Calculated properties

[DFT-PBE] SrNi2AuIn3 [Pmmn, No. 59]: V/N = 21.4 Å³ per atom
[rev-vdW-DF2] PtPdSe4 [P2_1/c, No. 14], uniaxial strain ε = +3% along [010]: V/N = 22.7 Å³ per atom
[DFT-PBEsol] Sr2FeTeO6 [Fm-3m, No. 225]: V/N = 12.8 Å³ per atom
[DFT-PBE] Ge4S5Se3 [Cm]: V/N = 21.7 Å³ per atom
[DFT-PBE] Y2HfTiO7 [Cm], at 5 GPa: V/N = 12.4 Å³ per atom
[DFT (LDA)] ordered Sn0.375Si0.625 [R3m, No. 160], (0001) in-plane biaxial strain of +1.6%: V/N = 25.3 Å³ per atom
[DFT-r2SCAN] TaSi3C2Ge2 [P3m1, No. 156]: V/N = 16.0 Å³ per atom
[PET-OMat-S (machine-learned potential)] Ir2Co3Si10 [R-3m, No. 166]: V/N = 14.0 Å³ per atom
[DFT-PBEsol] wurtzite indium(III) arsenide: V/N = 28.1 Å³ per atom; vs lab value: InAs (F-43m): volume = 27.79 Å³/atom (diffraction)
[DFT (LDA)] SnMoS4 [Cm, No. 8], uniaxial strain ε = -0.8% along [010]: V/N = 18.8 Å³ per atom
[DFT-PBEsol] fluorite-type silicon dioxide [Fm-3m, No. 225]: V/N = 7.8 Å³ per atom; vs lab value: SiO2 (P3221): volume = 12.56 Å³/atom (diffraction)
[PET-OMAD-S (machine-learned potential)] Zn5S4Se [R3m], -0.75% uniaxial strain along [11-20]: V/N = 19.8 Å³ per atom
[PBE+D3(BJ)] zinc silicon nitride (ZnSiN2) [P-6m2, No. 187], external pressure of 6 GPa: V/N = 11.0 Å³ per atom
[DFT (LDA)] B1 lead(II) sulfide: V/N = 25.1 Å³ per atom; vs lab value: volume = 25.98 Å³/atom (200 K, diffraction)
[rev-vdW-DF2] AlBN2 [P-62m]: V/N = 11.1 Å³ per atom
[EAM (force field)] FePtPd6 [P4/mmm, No. 123]: V/N = 14.3 Å³ per atom
[DFT-r2SCAN] TaC [P63/mmc], started as wurtzite: V/N = 13.0 Å³ per atom; vs lab value: TaC (Fm-3m): volume = 11.04 Å³/atom (diffraction)
[DFT-PBEsol] LaSbAl2O6 [R3, No. 146]: V/N = 10.9 Å³ per atom
[GFN1-xTB (tight binding)] ordered W0.5Mo0.5Se2 [P-6m2, No. 187], (0001) in-plane biaxial strain of -0.8%: V/N = 19.1 Å³ per atom
[SevenNet-0 (machine-learned potential)] Ru3Rh2Al5 [P4/mmm, No. 123], (100) in-plane biaxial strain of -2%: V/N = 13.4 Å³ per atom
[rSCAN] beta-silicon carbide: V/N = 10.3 Å³ per atom; vs lab value: volume = 10.35 Å³/atom (diffraction)
[PET-OMat-S (machine-learned potential)] ordered Ga0.75Al0.25As0.75Sb0.25 [P3m1, No. 156]: V/N = 25.4 Å³ per atom
[PET-OMAD-S (machine-learned potential)] ordered Ta0.5Nb0.5As0.5P0.5 [Cm, No. 8]: V/N = 16.3 Å³ per atom
[rev-vdW-DF2] MoSn2S6 [C2/m, No. 12], uniaxial strain ε = +2% along [100]: V/N = 21.6 Å³ per atom
[vdW-DF-cx] Al2Mn [Fm-3m, No. 225]: V/N = 16.8 Å³ per atom
[DFT (LDA)] RbCd4As3 [R-3m, No. 166], (0001) in-plane biaxial strain of -1%: V/N = 25.0 Å³ per atom; vs lab value: unstrained RbCd4As3 (R-3m): volume = 26.70 Å³/atom (200 K, diffraction)
[DFT-PBE] fcc aluminum: V/N = 16.5 Å³ per atom; vs lab value: volume = 16.60 Å³/atom (diffraction)
[PET-MAD-S 1.6 (machine-learned potential)] PbGe2 [P-6m2, No. 187]: V/N = 29.2 Å³ per atom
[DFT-r2SCAN] Ba2TiSnO6 [P4/mmm, No. 123], uniaxial strain ε = -2.4% along [001]: V/N = 13.3 Å³ per atom
[DFT-r2SCAN] InB3N2As2 [R3m, No. 160]: V/N = 12.4 Å³ per atom
[DFT-PBEsol] tetragonal SBT, (001) in-plane biaxial strain of -1%: V/N = 13.2 Å³ per atom; vs lab value: unstrained SrBi2Ta2O9 (I4/mmm): volume = 13.85 Å³/atom (diffraction)
[DFT-PBE] CdIn2Se2Te2 [C2]: V/N = 33.6 Å³ per atom